Simulation summary

beta-CuCNS (No. 186), N-site Se (SeN), 1 in 8 by PBEsol+SOC → net spin moment of the cell 0.999 μB, largest spin moment on one atom 0.279 μB, largest orbital moment on one atom, in size 0.016 μB
LaBiO3 (No. 148), neutral Bi-on-La antisite (BiLa), 30-atom cell by GW (G0W0 from r2SCAN) → computed widest gap near the Fermi level 3.401 eV, computed gap between filled and empty levels 3.401 eV
YAgS2 (No. 5) by HSE06 → formation energy -1.5 eV/atom
NaCaCrH6 (F-43m), neutral Ca vacancy, 36-atom cell by HSE06 → computed gap between filled and empty levels 0.000 eV, net spin moment of the cell 10 μB, largest spin moment on one atom 2.613 μB
CaZn (No. 63), neutral He interstitial defect (He_i), 24-atom cell, Zn-rich by PET-OMat-S (machine-learned potential) → formation energy 0.0 eV
ordered Hf0.25Zr0.75Sb0.5P0.5 (11-20) surface (No. 156), 7.6 Å film by AM05 → work function 3.7 eV
Nb5Ru3 (P4/mmm), (110) surface, 4.5 Å film by WC → density of states within about 0.2 eV of the Fermi level 1.230 states/eV per atom
Na2CdPbO4 (P2/m), neutral Na vacancy (site 2 of 2), 32-atom cell by r2SCAN → computed widest gap near the Fermi level 1.012 eV, computed gap between filled and empty levels 0.000 eV
ordered PtS0.25Se1.25Te0.5 (No. 6) by LDA (remark: doubtful) → density of states within about 0.4 eV of the Fermi level 0.307 states/eV per atom
Zn2CdTe3 (No. 36), neutral H interstitial defect (H_i), 36-atom cell by r2SCAN+D3(BJ) → net spin moment of the cell 1 μB, largest spin moment on one atom 0.112 μB
RbScSe2O6 (No. 186), O-site Cl (ClO) (4-fold site), 1 in 24 by PBEsol → substitution energy 1.8 eV
YSc2S3 (10-10) surface (No. 164), 12.9 Å film by PBEsol → work function 3.7 eV
ScCoZn (No. 157), Co-site Pt (PtCo) (next to 6 Sc and 3 Zn), 1 in 9 by HSE06 → density of states within about 0.4 eV of the Fermi level 0.543 states/eV per atom
Ti3Cu3O (No. 227), O-site Cl (ClO), 1 in 4 by PBEsol → density of states within about 0.4 eV of the Fermi level 0.899 states/eV per atom
Ga7P2As5 (No. 8), neutral vacancy on the Ga sublattice (VGa) (site 5 of 7), 28-atom cell by r2SCAN → computed widest gap near the Fermi level 1.052 eV, computed gap between filled and empty levels 0.000 eV
Sb3Te2 (No. 12) by PBEsol → volume 31 Å³/atom
antiferrodistortive STO by AM05 → computed widest gap near the Fermi level 1.850 eV, computed gap between filled and empty levels 1.850 eV [experiment: band gap 3.26 eV (perovskite, single crystal, 3 K, optical absorption)]
PbRuO3 (No. 11) by LDA (remark: doubtful) → hole mass (harmonic mean over directions) 1.720 m_e
cotunnite-type manganese difluoride (001) surface (No. 62), 13.7 Å film by HSEsol (remark: not the ground state; doubtful: it includes the strain energy of another functional's geometry) → surface energy 0.3 J/m2
Ag2Cu3Al2 (C2/m), (001) surface, 13.8 Å film by r2SCAN → surface energy 1.1 J/m2
CrAl3 (P63/mmc), (0001) surface, 4.5 Å film by LDA → magnetic moment 0.0 μB/atom
Y2Rh3Si (10-10) surface (No. 194), 4.7 Å film by PET-OMat-S (machine-learned potential) → surface energy 1.4 J/m2
Sr2MgAl7 (No. 115), Al-site Ge (GeAl) (site 3 of 5), 1 in 28 by MS-PBEl → density of states within about 0.4 eV of the Fermi level 0.242 states/eV per atom
Sc2Bi2Sb2Te9, neutral Sb-on-Sc antisite (SbSc) (site 1 of 2) in a sheet, 30-atom cell by PBEsol (remark: doubtful) → ionization potential 5.2 eV
PtPd6Ag2 (100) surface (No. 12), 8.3 Å film by PBEsol → computed band gap 0.0 eV
Ba2CuTeO6 (No. 12) by PBEsol → largest spin moment on one atom 0.592 μB
tetradymite-type Sb2SeTe2 (No. 166), Sb-site Mo (MoSb), 1 in 14 by r2SCAN+rVV10 → substitution energy 0.2 eV
Ca3Cu2Ni2As4 (No. 164), neutral vacancy on the Cu sublattice (VCu), 33-atom cell, from the pure elements by LDA (remark: doubtful: it includes the strain energy of another functional's geometry) → formation energy 0.6 eV
Sc6Al2O (Fm-3m) by r2SCAN → lattice constant a 8.828 Å, density 3.279 g/cm³, mean distance to the nearest neighbour 2.395 Å, shortest distance between two atoms 2.187 Å
TiTaGe (No. 139) by HSE06 → computed band gap 0.0 eV
LiMgCl2Br (No. 11) by rVV10 → bulk modulus 22 GPa
Ir4Pb3Ge (No. 25) by LDA (remark: doubtful: it includes the strain energy of another functional's geometry) → energy of mixing from IrGe and IrPb in the Pnma structure 64.33 meV/atom